{"formula": "AgCuIn2SSe3", "sg": "P1, no. 1", "xc": "DFT-PBEsol", "volume per atom [Å3/atom]": 25}
{"formula": "Pb4SeSnTe4", "sg": "C2/m, no. 12", "xc": "DFT-r2SCAN", "volume per atom [Å3/atom]": 33}
{"formula": "CsSrCl3", "sg": "P4/mbm", "xc": "MS1", "volume per atom [Å3/atom]": 37}
{"formula": "In2ZnZrN4", "sg": "Pm", "xc": "HISS", "volume per atom [Å3/atom]": 14}
{"formula": "AgCa2In4Pt", "sg": "Amm2, no. 38", "xc": "DFT-r2SCAN", "volume per atom [Å3/atom]": 23}
{"formula": "IrNiCu", "sg": "I4mm", "case": "at 10 GPa", "xc": "DFT-PBEsol", "volume per atom [Å3/atom]": 12}
{"formula": "RbY2TlTe4", "sg": "P-6m2", "xc": "DFT-PBEsol", "volume per atom [Å3/atom]": 34}
{"formula": "Ga4BiSb3", "sg": "I4mm", "xc": "HSE06+D3(BJ)", "volume per atom [Å3/atom]": 24}
{"formula": "Ti2Ru4IrAl3", "sg": "P4mm", "xc": "PET-OMat-S (machine-learned potential)", "volume per atom [Å3/atom]": 14}
{"formula": "Se2Te3Zn5", "sg": "R3m, no. 160", "xc": "MS1", "volume per atom [Å3/atom]": 26}
{"formula": "Cu2InLaO4", "sg": "P-3m1, no. 164", "case": "+1.5% biaxial strain in the (0001) plane", "xc": "DFT-PBEsol", "volume per atom [Å3/atom]": 16}
{"formula": "antifluorite dilithium oxide", "xc": "DFT (LDA)", "volume per atom [Å3/atom]": 8, "observed": "volume 8.22 Å³/atom (diffraction)"}
{"formula": "PbMgSeTe", "sg": "R3m", "xc": "PBEsol+SOC", "volume per atom [Å3/atom]": 27}
{"formula": "As3Ga4P", "sg": "Pm, no. 6", "xc": "PET-OMAD-S (machine-learned potential)", "volume per atom [Å3/atom]": 22}
{"formula": "MoV5", "sg": "P2/m, no. 10", "xc": "DFT-r2SCAN", "volume per atom [Å3/atom]": 14}
{"formula": "NaLiMg2B2N4", "sg": "C222", "xc": "SevenNet-0 (machine-learned potential)", "volume per atom [Å3/atom]": 14}
{"formula": "BeTe4Zn3", "sg": "P-43m, no. 215", "case": "+1.5% biaxial strain in the (001) plane", "xc": "TM", "volume per atom [Å3/atom]": 27}
{"formula": "Hf2PtPd", "sg": "Cmmm", "xc": "MACE-MPA-0 (machine-learned potential)", "volume per atom [Å3/atom]": 18}
{"formula": "HfTi3Si2C6", "sg": "P3m1", "case": "-1.5% biaxial strain in the (0001) plane", "xc": "PET-OMat-S (machine-learned potential)", "volume per atom [Å3/atom]": 13}
{"formula": "titanium(IV) oxide-II", "sg": "Pbcn, no. 60", "case": "-1% biaxial strain in the (001) plane", "xc": "MACE-MPA-0 (machine-learned potential)", "volume per atom [Å3/atom]": 10, "observed": "unstrained TiO2 (P42/mnm): volume 10.38 Å³/atom (diffraction)"}
{"formula": "RhV", "sg": "P2/m, no. 10", "case": "+1% biaxial strain in the (001) plane", "xc": "DFT-PBEsol", "volume per atom [Å3/atom]": 13, "observed": "unstrained RhV (P4/mmm): volume 13.58 Å³/atom (diffraction)"}
{"formula": "AlGaSnY", "sg": "Pmmm, no. 47", "xc": "DFT-r2SCAN", "volume per atom [Å3/atom]": 21}
{"formula": "Al2KLiSi2", "sg": "P4mm, no. 99", "xc": "DFT (LDA)", "volume per atom [Å3/atom]": 22}
{"formula": "Ga2In4NPSb4", "sg": "Pmm2, no. 25", "xc": "PET-OMat-S (machine-learned potential)", "volume per atom [Å3/atom]": 28}
{"formula": "LaPt3Al2", "sg": "P6/mmm", "xc": "DFT-r2SCAN", "volume per atom [Å3/atom]": 18}
{"formula": "Mg4IrAgSn2", "sg": "P-6m2", "xc": "PET-OMAD-S (machine-learned potential)", "volume per atom [Å3/atom]": 20}
{"formula": "BaO4Sr", "sg": "Cmmm, no. 65", "case": "-0.5% biaxial strain in the (100) plane", "xc": "BEEF-vdW", "volume per atom [Å3/atom]": 16}
{"formula": "AgAl2AuS4", "sg": "I-4, no. 82", "xc": "B1WC", "volume per atom [Å3/atom]": 20}
{"formula": "RbKH2Cl4", "sg": "I422", "xc": "rSCAN", "volume per atom [Å3/atom]": 24}
{"formula": "barium trisulfide", "sg": "Aea2, no. 41", "case": "-2.4% uniaxial strain along [010]", "xc": "OFR2", "volume per atom [Å3/atom]": 27, "observed": "unstrained BaS3 (P21212): volume 24.16 Å³/atom (diffraction)"}
{"formula": "C6Ti3VZr2", "sg": "P4/mmm, no. 123", "xc": "DFT-PBEsol", "volume per atom [Å3/atom]": 11}
{"formula": "mercury monoxide", "sg": "Pm-3n, no. 223", "xc": "r2SCAN+D3(BJ)-ATM", "volume per atom [Å3/atom]": 22, "observed": "HgO (Imm2): volume 16.13 Å³/atom (diffraction)"}